Computed values

compound & symmetry & system & theory & remark & result & observed \\
\hline
TaNi6Sn & P4/mmm & - & HISS+SOC & - & density of electronic states g(E) within roughly 0.2 eV on either side of the Fermi level 0.389 states/eV per atom & - \\
MgCd2S2Se & P1 & - & LDA & - & average volume per atom 19.3 Å³ per atom & - \\
rhombohedral C1 Ge3 & R-3m, no. 166 & - & HSE06 & - & formation energy 0.60 eV per atom & - \\
trigonal cesium gallium cadmium bromide (CsGaCdBr$_{6}$) & P312, no. 149 & - & DD-r2SCANH & - & calculated VBM–CBM gap 5.30 eV & - \\
GaAl5N5P & P3m1 & +3% biaxial strain in the (0001) plane & PBEsol & - & a 3.306 Å; c lattice constant 15.49 Å; density ρ 3.461 g/cm3; ⟨d$_{NN}$⟩ 1.949 Å; shortest P nearest-neighbour distance 2.207 Å; longest P–X distance (X = first-shell neighbor) 2.392 Å & - \\
orthorhombic lanthanum tungsten nitride (LaWN$_{3}$) & Pmc2$_{1}$, no. 26 & - & PBEsol & - & softest optical mode frequency at q = 0 (negative if unstable) -128.2 cm^-1 & - \\
orthorhombic ordered In$_{0.75}$Al$_{0.25}$As$_{0.25}$P$_{0.75}$ & Pmm2, no. 25 & - & HSE06 & - & average volume per atom 24.9 Å³ per atom & - \\
orthorhombic lanthanum indium sulfide (LaInS$_{2}$) & Amm2, no. 38 & - & PET-OMAD-S (machine-learned potential) & - & Voigt–Reuss–Hill shear modulus 25.03 GPa; modulus of elasticity (Hill average) 65.38 GPa; ν$_{VRH}$ 0.306; polycrystalline longitudinal elastic wave velocity v$_{l}$ 3.962 km s⁻¹; polycrystalline transverse sound velocity 2.095 km s⁻¹; θ$_{D}$ from the mean sound velocity 244.7 K & - \\
rhombohedral LiMgZn$_{3}$Al intermetallic & R3m, no. 160 & - & PBEsol & doubtful & density of electronic states g(E) within roughly 0.4 eV on either side of the Fermi level 0.249 states/eV per atom & - \\
D019 Ni$_{3}$Sn & - & -1.6% biaxial strain in the (10-10) plane & PBEsol & - & average volume per atom 12.2 Å³ per atom & unstrained Ni3Sn (P63/mmc): volume = 12.89 Å³/atom (diffraction) \\
Li2O & Pnma & +2.4% biaxial strain in the (001) plane, other dimensions held & PET-OMAD-S (machine-learned potential) & - & strain-induced change in total energy 5.153 meV/atom; average of the two in-plane principal stresses (tension taken as positive) 4.317 GPa & - \\
CaZnGe & Cmcm & - & HSE06 & - & density of electronic states g(E) within roughly 0.4 eV on either side of the Fermi level 0.169 states/eV per atom & - \\
orthorhombic ordered CdS$_{0.75}$Se$_{0.25}$ & Pmm2, no. 25 & - & PBEsol+D3(BJ)+U & - & calculated VBM–CBM gap 0.75 eV & - \\
cubic zirconium ruthenium boride (ZrRu$_{3}$B) & Pm-3m, no. 221 & on the lattice of TaRu3B & LDA & - & density of electronic states g(E) within roughly 0.2 eV on either side of the Fermi level 0.498 states/eV per atom & - \\
orthorhombic SrAgZn$_{2}$Ga intermetallic & Imm2, no. 44 & on the lattice of SrMgZn2Ga & r²SCAN & - & electron-phonon coupling strength λ 0.729; conduction-electron mean free path at 300 K 4.798 nm & - \\
tetragonal Fe$_{3}$CoNi$_{2}$ intermetallic & P4/mmm, no. 123 & - & MACE-MPA-0 (machine-learned potential) & - & Voigt–Reuss–Hill shear modulus 63.10 GPa; modulus of elasticity (Hill average) 167.3 GPa; elastic constant C$_{11}$ 277.5 GPa; elastic constant C$_{12}$ 60.74 GPa; elastic constant C$_{13}$ 134.2 GPa; elastic constant C$_{33}$ 231.7 GPa & - \\